Ni25Si9 (P-3) | r2SCAN | atomic volume: 10.6 Å^3/atom
MnPt6Zn5 (021) (Cmmm) | r2SCAN | work function Φ: 4.79 eV
RbNbN2 (Pbca) | r2SCAN | formation energy from the elements: -1.00 eV per atom
CsAg3Cu4Al8Te16 (I-4), (001) surface | r2SCAN (remark: may be polar) | γ_surf: 0.26 J/m^2
PuAgIn (P-6m2) | r2SCAN | atomic volume: 23.2 Å^3/atom
Sr3(BO3)2 (C2/m) | HSE06 | calculated bandgap energy: 5.14 eV
VPd3 (Pm-3m) | r2SCAN | density: 10.51 g/cm³ | formation energy with respect to competing phases: 7 meV atom⁻¹ | E_coh: 4.51 eV per atom | N(EF): 0.55 per eV per atom
MgBe2N2 (P-3m1), (10-11) surface | r2SCAN | IP: 4.10 eV
Ca2Zn12Al5 (R-3m) | LDA | net magnetic moment μ: 0.00 μB/atom
ZnWO4 (P2/c), ion: O, by: vacancy, directions: 3 | r2SCAN+U (on a learned potential's structures, which DFT didn't relax again where its forces were small, with any size correction from that potential's own relaxations) | oxygen vacancy migration energy for three-dimensional diffusion: 2.09 eV
Sr3Ga2N4 (Pnna) | r2SCAN | calculated bandgap energy: 2.15 eV
CsCu3O2 (P-3m1) | HSE06 | calculated Eg^dir: 2.93 eV | calculated fundamental gap including spin–orbit effects: 2.75 eV
ZrTiPd (011) (Amm2) | r2SCAN | γ_surf: 1.79 J/m^2
Ag4Cu8RhP3S16 (Cm) | r2SCAN | density: 4.60 g/cm³ | formation energy with respect to competing phases: 41 meV atom⁻¹ | E_coh: 3.60 eV per atom
AlAsO4 (I-4) | r2SCAN+rVV10 | vertical energy gap from the conduction band edge to the next band up: 3.86 eV | smallest separation ΔE_min to the next band for near-edge hole states: 0.00 eV | hole effective mass in the lightest direction: 11.95 m0 | maximum eigenvalue of the hole effective-mass tensor: 21.19 m0 | energy separation between the VBM and the opposite-spin valence band edge: 0.00 eV | energy separation between the highest and second-highest valence bands at the VBM k-point: 0.00 eV
Bi3InSe6 (R3m) | HSE06+D3 | calculated bandgap energy: 0.77 eV [experimental value: Bi1.5In0.5Se3 (alloy, R-3m): band gap = 0.6 eV (film, optical)]
ZnMn3Te4 (P-43m) | r2SCAN+rVV10 | shear modulus μ: 14 GPa | tensile modulus: 38 GPa
Cu2ZnSnTe3Se (Cm) | HSE06 with spin-orbit coupling where it matters, averaged at 300 K, over all directions | average hole effective mass (HSE06): 0.37 m0
CuNbO3 (C2) | r2SCAN | formation energy from the elements: -2.13 eV per atom
Ca5Sn2As6 (110) (Pbam) | r2SCAN | γ_surf: 0.68 J/m^2
GdSiB (P-6m2) | r2SCAN+rVV10 | bulk modulus K: 134 GPa
KLiZnO2 (C2/m) | derived from HSE06, and from the study of self-trapping (r2SCAN, with the carrier's self-interaction removed) | calculated band-gap energy reduced by the depth of the small hole polaron level: 2.82 eV
Ti3CuN (010) (Cmcm) | r2SCAN | work function Φ: 4.06 eV
Sr16Nb7SbO24N8 (Amm2) | G0W0 with spin-orbit coupling | calculated bandgap energy: 1.83 eV